Calculated properties

1. MgIn2GeN4 (I-42m): HSE06 theoretical E_g^dir 1.94 eV
2. SrCdO2 (R-3m): HSE06 theoretical E_g^dir 3.85 eV, theoretical E_gap with SO coupling 3.28 eV, density ρ 4.76 g/cm^3, E_hull (compound itself excluded from the hull) 127 meV atom⁻¹
3. CdIn2GeP4 (Pmn21): HSE06 theoretical E_g^dir 1.63 eV, theoretical E_gap with SO coupling 1.61 eV, density ρ 4.64 g/cm^3, E_hull (compound itself excluded from the hull) 5 meV atom⁻¹
4. Cs2Ba3Mo3Re2O20 (Cc): HSE06 theoretical E_g^dir 4.74 eV
5. SrTeSe2 (P-421m): HSE06 theoretical E_g^dir 1.89 eV
6. ordered Hf0.5Zr0.5O2 (I-4m2): HSE06 theoretical E_g^dir 5.94 eV, theoretical E_gap with SO coupling 5.69 eV
7. Ag2BiF5 (Pnma): HSE06 theoretical E_g^dir 2.68 eV, density ρ 6.87 g/cm^3
8. KGd(CO3)2 (C2/c): HSE06 theoretical E_g^dir 6.15 eV
9. Ba3Sr(O2)4 (R-3): HSE06 theoretical E_g^dir 4.26 eV
10. PaSbO4 (Pna21): HSE06 theoretical E_g^dir 4.39 eV, theoretical E_gap with SO coupling 4.32 eV
11. CuZnTiO4 (P4122): HSE06 theoretical E_g^dir 3.65 eV, density ρ 5.31 g/cm^3, E_hull (compound itself excluded from the hull) 28 meV atom⁻¹
12. strontium lutetium oxide (Cmcm): HSE06 theoretical E_g^dir 4.81 eV, theoretical E_gap with SO coupling 4.68 eV
13. Bi14PdBr16 (P-1): HSE06 theoretical E_g^dir 1.55 eV
14. ordered Ge0.5Si1.5WO7 (P2): HSE06 theoretical E_g^dir 4.84 eV
15. Zr3Ti6SbO20 (P2): r²SCAN theoretical E_g^dir 1.63 eV
16. triclinic bismuth tantalate: HSE06 theoretical E_g^dir 4.12 eV, theoretical E_gap with SO coupling 3.76 eV; vs experiment: band gap = 3.06 eV (powder, UV-vis diffuse reflectance), band gap = 2.77 eV (powder, UV-visible diffuse reflectance)
17. BaHfN2 (P4/nmm): HSE06 theoretical E_g^dir 2.32 eV; vs experiment: smallest direct gap = 2.18 eV (298 K, diffuse reflectance)
18. Sr2AuO3 (C2/m): HSE06 theoretical E_g^dir 2.08 eV, theoretical E_gap with SO coupling 1.70 eV
19. PbHg10RuSe4S8 (P1): HSE06 theoretical E_g^dir 1.23 eV
20. GeMo2Te4Cl2 (P-3m1): HSE06 theoretical E_g^dir 1.36 eV, theoretical E_gap with SO coupling 1.13 eV
21. Cu2MgSiSe3S (Cm): HSE06 theoretical E_g^dir 2.22 eV, density ρ 4.36 g/cm^3, E_hull (compound itself excluded from the hull) 7 meV atom⁻¹
22. CaAlGeN3 (Cc): HSE06 theoretical E_g^dir 4.68 eV
23. Ca3CdO4 (Pm-3m): HSE06 theoretical E_g^dir 3.45 eV, theoretical E_gap with SO coupling 2.61 eV, density ρ 4.54 g/cm^3, E_hull (compound itself excluded from the hull) 1 meV atom⁻¹
24. wurtz-stannite Li2CdGeO4: HSE06 theoretical E_g^dir 4.36 eV, theoretical E_gap with SO coupling 4.21 eV, density ρ 4.67 g/cm^3, E_hull (compound itself excluded from the hull) -41 meV atom⁻¹
25. LiCuAl2S4 (P21): HSE06 theoretical E_g^dir 3.82 eV
26. ZnHfO3 (R3c): HSE06 theoretical E_g^dir 5.38 eV, theoretical E_gap with SO coupling 5.38 eV
27. LuHfTaO6 (P212121): HSEsol theoretical E_g^dir 5.92 eV, density ρ 9.72 g/cm^3, E_hull (compound itself excluded from the hull) 35 meV atom⁻¹
28. Sr3La5Mn4Ta4O24 (P1): r²SCAN theoretical E_g^dir 0.51 eV
29. RaO (Fm-3m): HSE06 theoretical E_g^dir 3.12 eV
30. Cs2TaVN4 (F-43m): HSE06 theoretical E_g^dir 2.04 eV, theoretical E_gap with SO coupling 2.01 eV
31. ordered Sn0.1Ge0.9 (I-4): HSE06 theoretical E_g^dir 0.47 eV, theoretical E_gap with SO coupling 0.36 eV, density ρ 5.34 g/cm^3, E_hull (compound itself excluded from the hull) 18 meV atom⁻¹; vs experiment: Sn0.1Ge0.9 (alloy, Fd-3m): smallest direct gap = 0.53 eV (film, 59 nm, 82 K, photovoltage spectroscopy)
32. K2SeS4 (C2/m): HSE06+D3 theoretical E_g^dir 1.65 eV, theoretical E_gap with SO coupling 1.65 eV, density ρ 2.57 g/cm^3, E_hull (compound itself excluded from the hull) 19 meV atom⁻¹